First-principles data

K4Zn3CdO6 (space group P1)
functional: DFT-PBEsol
formation energy: -1.36 eV per atom

monoclinic LaYC2I2 (space group Cm)
functional: PBE+D3(BJ)
formation energy: -1.09 eV per atom

monoclinic Ti4N4SO (space group Cm)
functional: MACE-MPA-0+D3(BJ) (machine-learned potential)
formation energy: -1.55 eV per atom

cubic silver selenide AgSe (space group F-43m)
functional: MACE-MPA-0 (machine-learned potential)
formation energy: 0.07 eV per atom

trigonal scandium indium gallium nitride Sc6InGa2N9 (space group P-31m)
functional: PET-OMat-S+D3(BJ) (machine-learned potential)
formation energy: -1.42 eV per atom

Ba2HF3 (space group R3m)
functional: PBE+D3(BJ)
remark: doubtful: it includes the strain energy of another functional's geometry
formation energy: -3.25 eV per atom

orthorhombic AlBPN (space group I212121)
functional: PET-OMat-S (machine-learned potential)
formation energy: -0.45 eV per atom

monoclinic hafnium manganese arsenide Hf2MnAs2 (space group Cm)
functional: DFT-PBE
remark: doubtful: it includes the strain energy of another functional's geometry
formation energy: -0.68 eV per atom

monoclinic TiGeSi (space group C2/c)
functional: DFT (LDA)
remark: doubtful: it includes the strain energy of another functional's geometry
formation energy: -0.56 eV per atom

trigonal indium gallium arsenide InGa5As6 (space group P31m)
functional: SevenNet-l3i5 (machine-learned potential)
formation energy: -0.32 eV per atom

orthorhombic zirconium scandium vanadium telluride Zr5ScVTe2 (space group Amm2)
functional: DFT (LDA)
formation energy: -0.51 eV per atom

monoclinic PbNCSCl (space group P21/m)
functional: rev-vdW-DF2
formation energy: -0.39 eV per atom

triclinic TiSnGeSiO8 (space group P1)
functional: r2SCAN+D3(BJ)-ATM
remark: doubtful: it includes the strain energy of another functional's geometry
formation energy: -2.34 eV per atom

LiFeI4 (space group C2/m), sheet, 1 layer
functional: vdW-DF2
remark: doubtful: it includes the strain energy of another functional's geometry
formation energy: -0.75 eV per atom

trigonal ordered In0.5Al0.5As (space group P-3m1)
functional: SevenNet-l3i5 (machine-learned potential)
formation energy: -0.15 eV per atom

monoclinic Sn3GeS6Se2 (space group C2/m)
functional: PET-OMAD-S (machine-learned potential)
formation energy: -0.36 eV per atom

rhombohedral In3Ga2P2As3 (space group R3m)
functional: DFT-PBEsol
formation energy: -0.22 eV per atom

monoclinic ordered Ge0.5Si0.5O2 (space group C2)
functional: LAK
remark: doubtful: it includes the strain energy of another functional's geometry
formation energy: -2.41 eV per atom

tetragonal IrCoNiAl3 intermetallic (space group P4mm)
functional: DFT-r2SCAN
remark: doubtful: it includes the strain energy of another functional's geometry
formation energy: -0.78 eV per atom

BaSrRuSnO6 (space group I-4)
functional: DFT-r2SCAN
remark: doubtful: it includes the strain energy of another functional's geometry
formation energy: -2.19 eV per atom

triclinic Li3AgMg2C4O12 (space group P1)
functional: SevenNet-l3i5 (machine-learned potential)
formation energy: -1.79 eV per atom

HfTa2Ge4Si2 (space group P2)
functional: SCAN
remark: doubtful: it includes the strain energy of another functional's geometry
formation energy: -0.35 eV per atom

monoclinic ordered Ta0.5Nb0.5S2 (space group P2/m), 2D sheet, number of layers: 1
functional: RPBE
remark: doubtful: it includes the strain energy of another functional's geometry
formation energy: -0.93 eV per atom

hexagonal MoSSe (space group P63mc)
functional: PBE+D3(BJ)
formation energy: -0.85 eV per atom

Sb2Se3 (antimony triselenide), 2D sheet
functional: PBE+D3
formation energy: -0.17 eV per atom

rhombohedral PdPtSTe (space group R3m)
functional: DFT (LDA)
remark: doubtful: it includes the strain energy of another functional's geometry
formation energy: -0.31 eV per atom

rhombohedral Ta3Co2WMo3 intermetallic (space group R3)
functional: MACE-MPA-0 (machine-learned potential)
formation energy: 0.09 eV per atom

AgMg2GaSe2S2 (space group Pmn21)
functional: WC
remark: doubtful: it includes the strain energy of another functional's geometry
formation energy: -0.90 eV per atom

L12 AlFe3 (space group Pm-3m)
functional: MACE-MPA-0 (machine-learned potential)
formation energy: -0.18 eV per atom
measured: AlFe3 (Fm-3m): formation enthalpy -78 kJ/mol, or -0.202 eV/atom (assessed experimental data)

orthorhombic titanium tin oxide TiSn3O8 (space group C222)
functional: DFT-PBE
formation energy: -1.91 eV per atom

orthorhombic KLaC2O6 (space group Pmn21)
functional: DFT-PBEsol
formation energy: -2.24 eV per atom

cubic MgAl intermetallic (space group Fd-3m)
functional: DFT-PBEsol
formation energy: 0.04 eV per atom